Simulation summary

| crystal | space group | case | theory | remark | result | expt. |
|---|---|---|---|---|---|---|
| Mg2CdZn3O6 | R3, rhombohedral | +2.4% [0001] uniaxial strain, lateral dimensions fixed | HSE03 | - | calculated smallest direct gap 2.613 eV | - |
| B6N3AsP2 | Cm, monoclinic | - | DFT-PBEsol | - | lattice constant a 15.20 Å; lattice constant b 2.892 Å; lattice constant c 4.823 Å; density 3.819 g/cm³; mean distance to the nearest neighbour 1.681 Å; β of the conventional cell 90.14 ° | - |
| MnAuNiGe | F-43m, cubic | - | DFT-PBEsol | - | calculated band gap 0.00 eV | - |
| BTiN2Cl | I-4m2, tetragonal | - | DFT-PBEsol | - | density 3.433 g/cm³; mean distance to the nearest neighbour 1.745 Å; lattice constant a 3.713 Å; lattice constant c 8.570 Å; mean distance from the Ti site to its 4 nearest neighbours 2.014 Å | - |
| Ti3VO8 | Immm, orthorhombic | - | revTPSS | - | largest spin moment on one atom 0.903 μB | - |
| Mn3TeO6 | R-3, rhombohedral | - | DFT-r2SCAN | not the ground state | net magnetic moment 1.50 μB per atom | - |
| CaAl2HfO6 | Imm2, orthorhombic | uniaxially strained by +1.2% along [100] | DFT-PBEsol | - | mean electron effective mass 1.08 electron masses | - |
| FeCoNi2 | P-3m1, trigonal | - | EAM (force field) | - | shear modulus (Hill average) 64.09 GPa; Young's modulus (Hill average) 170.0 GPa; elastic constant C11 255.2 GPa; elastic constant C12 144.9 GPa; elastic constant C13 86.99 GPa; elastic constant C33 318.2 GPa | - |
| Zr2SnPtSe8 | - | sheet | DFT-PBE | - | ionization potential 5.39 eV | - |
| Sc2ZnSnO6 | P-6m2, hexagonal | - | DFT-PBE | - | volume 12.5 Å³ per atom | - |
| MgSO4 | Cmcm, orthorhombic | under biaxial strain of -1% in the (001) plane | PET-MAD-S 1.6 (machine-learned potential) | - | volume 10.9 Å³ per atom | unstrained MgSO4 (Cmcm): volume 10.96 Å³/atom (4 K, diffraction) |
| GaAl2N2Sb | P21 | - | WC | doubtful: it includes the strain energy of another functional's geometry | formation energy -0.64 eV per atom | - |
| Ag2Co2AlGaO6 | Pmm2, orthorhombic | biaxially strained by +2.4% in the (001) plane, cell otherwise fixed | DFT-PBE | not the ground state | mean distance to the nearest neighbour 2.033 Å; shortest distance from Ga to its first shell of neighbours 1.912 Å; longest distance from Ga to its first shell of neighbours 2.029 Å | - |
| TiBiMn2O6 | R3, rhombohedral | - | DFT-PBE | doubtful: it includes the strain energy of another functional's geometry | formation energy -1.87 eV per atom | - |
| SrSnZr2O6 | P4/mmm | - | MACE-MPA-0 (machine-learned potential) | - | formation energy -2.88 eV per atom | - |
| NaFeSn2O6 | C2/c, monoclinic | - | DFT-PBEsol | not the ground state | volume 13.9 Å³ per atom | - |
| ScTaS2 | P-3m1, trigonal | under biaxial strain of +1.5% in the (11-20) plane | SevenNet-l3i5 (machine-learned potential) | - | energy relative to the unstrained cell 5.572 meV/atom; mean in-plane stress, positive in tension 3.603 GPa | - |
| RuO2 | Pa-3 | - | revPBE | - | Poisson's ratio (Hill average) 0.270; longitudinal speed of sound in a polycrystal 7.879 km/s; transverse speed of sound in a polycrystal 4.421 km/s; elastic Debye temperature 683.5 K | RuO2 (P42/mnm): Debye temperature 569 K (single crystal, calorimetric, T^3 term of specific heat) |
| S | P3_121, trigonal | biaxially strained by +2.25% in the (0001) plane, cell otherwise fixed | PBE+D3(BJ) | - | calculated band gap 1.96 eV | unstrained S (Fddd): band gap 2.6 eV (300 K) |
| Cd2ZnS2Se | I-4m2 | -1% biaxial strain in the (001) plane | DFT (LDA) | - | lowest optical phonon at the zone centre (negative if imaginary) 37.08 cm⁻¹ | - |
| AuCuSn2 | P-6m2, hexagonal | uniaxially strained by -3% along [1-100] | PET-OMat-S (machine-learned potential) | - | energy relative to the unstrained cell 3.069 meV/atom; uniaxial stress, positive in tension -1.591 GPa | - |
| CrMnSe2 | Imm2, orthorhombic | - | DFT-PBE | - | net magnetic moment 1.96 μB per atom | - |
| AlPN2 | - | two-dimensional crystal | DFT-r2SCAN | - | electron affinity 4.20 eV | - |
| B2NSb | C2/m | - | rev-vdW-DF2 | - | volume 12.9 Å³ per atom | - |
| Sc2InBN4 | P2/m, monoclinic | - | DFT-PBE | - | calculated smallest direct gap 1.258 eV | - |
| FeSi-type OsSi | P213 | -1% biaxial strain in the (111) plane | GW (G0W0 from PBE) | - | calculated smallest direct gap 0.852 eV | unstrained OsSi (cubic, P213): band gap 0.34 eV |
| CoAgTe4 | P2/m | - | rev-vdW-DF2 | - | density of states within about 0.2 eV of the Fermi level 0.572 states/eV per atom | - |
| NiWO4 | P2/c | -0.75% biaxial strain in the (001) plane | DFT-r2SCAN | - | net magnetic moment 0.33 μB per atom | - |
| SnPb2CGe2 | P3m1, trigonal | - | rev-vdW-DF2 | - | density of states within about 0.2 eV of the Fermi level 0.405 states/eV per atom | - |
| Zn2SSe | P3m1, trigonal | under biaxial strain of -3.6% in the (0001) plane | MACE-MPA-0 (machine-learned potential) | - | energy relative to the unstrained cell 24.96 meV/atom; mean in-plane stress, positive in tension -5.308 GPa | - |
| WC | P6_3mc, hexagonal | at the lattice parameters of WN | PET-MAD-S 1.6 (machine-learned potential) | - | bulk modulus 330 GPa | unstrained WC (P-6m2): bulk modulus 421 GPa |
| SbFeO2F2 | C2/c, monoclinic | biaxially strained by +2% in the (100) plane, cell otherwise fixed | DFT (LDA) | doubtful | mean electron effective mass 6.65 electron masses | - |